LiInS2 (space group Pna21)
functional: DFT (r2SCAN)
shear modulus: 17.7 GPa
Young's modulus: 46 GPa

RbSbF₆ (space group R-3)
functional: hybrid DFT (HSE06)
calculated smallest direct band-gap energy Eg,dir: 7.74 eV
D_calc: 3.76 g/cm^3

MgTiO₂ (space group R3m)
functional: r2SCANh
magnetization M: 0.00 Bohr magnetons per atom

GeO₂ (space group I-4)
functional: hybrid DFT (HSE06)
calculated bandgap energy: 5.84 eV
observed: GeO2 (rutile, P42/mnm): band gap 4.68 eV (10 K, optical absorption)

Li7AsF4 (space group I4/mmm)
functional: hybrid DFT (HSE06)
calculated smallest direct band-gap energy Eg,dir: 2.81 eV
D_calc: 2.59 g/cm^3

ReO3-type CaZrF₆
functional: DFT (r2SCAN)
formation enthalpy: -4.11 eV atom⁻¹

Ta₅B₄C₂ (space group Immm)
functional: DFT-PBE
volume: 10.8 A^3/atom

CsK₂AsO₄ (space group I-42m)
functional: hybrid DFT (HSE06)
volume: 20.5 A^3/atom

Cs₂Au₃Se₂Cl (space group R-3m)
functional: DFT-PBE
volume: 37.7 A^3/atom

Zn₂(OH)₄·3H₂O (space group C2)
functional: DFT (r2SCAN)
D_calc: 2.75 g/cm^3
decomposition energy (negative if stable): 40 meV atom⁻¹
cohesive energy (E_coh): 3.56 eV atom⁻¹

YTh₂SiN₅ (space group Pna2₁)
functional: DFT (r2SCAN)
formation enthalpy: -1.76 eV atom⁻¹

PbS₂O₇ (space group C2/c)
functional: DFT-PBE
D_calc: 3.30 g/cm^3
decomposition energy (negative if stable): -8 meV atom⁻¹
cohesive energy (E_coh): 4.40 eV atom⁻¹

Cd₃GaSb₃ (space group P2₁2₁2₁)
functional: r2SCAN+rVV10
formation enthalpy: -0.05 eV atom⁻¹

Na₂CrO₄ (space group Fd-3m)
functional: DFT-PBE
volume: 13.0 A^3/atom
observed: Na2CrO4 (Cmcm): volume 13.84 Å³/atom (diffraction)

BaPbF₆ (space group R-3)
functional: hybrid DFT (HSE06)
calculated smallest direct band-gap energy Eg,dir: 5.46 eV

FeAlF₆ (space group Fm-3m)
functional: r2SCAN+U
D_calc: 3.15 g/cm^3

Na2ZrGe2O7 (space group P-1)
functional: hybrid DFT (HSE06)
formation enthalpy: -2.23 eV atom⁻¹

TiOSe (space group P2₁3)
functional: r2SCAN+rVV10
formation enthalpy: -2.19 eV atom⁻¹

C₇N₂S₂F₅ (space group C2/c)
functional: r2SCAN+D4
formation enthalpy: -0.44 eV atom⁻¹

Ni (space group Fm-3m), no spin
functional: r2SCAN+rVV10
D_calc: 9.48 g/cm^3
cohesive energy (E_coh): 4.79 eV atom⁻¹
electronic density of states at the Fermi level N(EF): 3.384 per eV per atom
observed: Ni (Fm-3m): density 8.9 g/cm³ (fibre); Ni (fcc, Fm-3m): cohesive energy 102.8 kcal/mol (heat of sublimation)

Zr₅Sn₃P (space group P6₃/mcm)
functional: DFT (LDA)
D_calc: 7.76 g/cm^3
electronic density of states at the Fermi level N(EF): 0.43 per eV per atom

Ti3N (space group P6322)
functional: DFT (r2SCAN)
volume: 13.8 A^3/atom

cotunnite-type CaH₂
functional: DFT (r2SCAN)
magnetization M: 0.00 Bohr magnetons per atom

BaSiH₂ (space group Pnma)
functional: hybrid DFT (HSE06)
calculated smallest direct band-gap energy Eg,dir: 0.46 eV

defect chalcopyrite HgGa₂Se₄
functional: r2SCAN+rVV10
D_calc: 6.10 g/cm^3
decomposition energy (negative if stable): -28 meV atom⁻¹
cohesive energy (E_coh): 3.11 eV atom⁻¹
observed: density 6.18 g/cm³ (defect chalcopyrite)

PuF₃ (space group P6₃/mmc)
functional: DFT (r2SCAN)
D_calc: 9.57 g/cm^3
decomposition energy (negative if stable): 15 meV atom⁻¹
cohesive energy (E_coh): 5.65 eV atom⁻¹
observed: density 9.488 g/cm³

AsTeS (space group P21/c)
functional: r2SCAN+D4
magnetization M: 0.00 Bohr magnetons per atom

YAcPtS₃ (space group Cmcm)
functional: DFT (r2SCAN)
calculated bandgap energy: 0.95 eV

CeNi₄B (space group P6/mmm)
functional: DFT (r2SCAN)
D_calc: 8.64 g/cm^3
decomposition energy (negative if stable): 8 meV atom⁻¹
cohesive energy (E_coh): 5.22 eV atom⁻¹
electronic density of states at the Fermi level N(EF): 0.79 per eV per atom

ThFe₄Si₄ (space group I4/mmm)
functional: DFT (r2SCAN)
formation enthalpy: -0.40 eV atom⁻¹

RbNaO (space group P4/nmm)
functional: rev-vdW-DF2
volume: 18.0 A^3/atom

BaTi₂As₂O (space group P4/mmm)
functional: DFT-PBE
D_calc: 5.48 g/cm^3
decomposition energy (negative if stable): -20 meV atom⁻¹
cohesive energy (E_coh): 5.19 eV atom⁻¹
electronic density of states at the Fermi level N(EF): 0.58 per eV per atom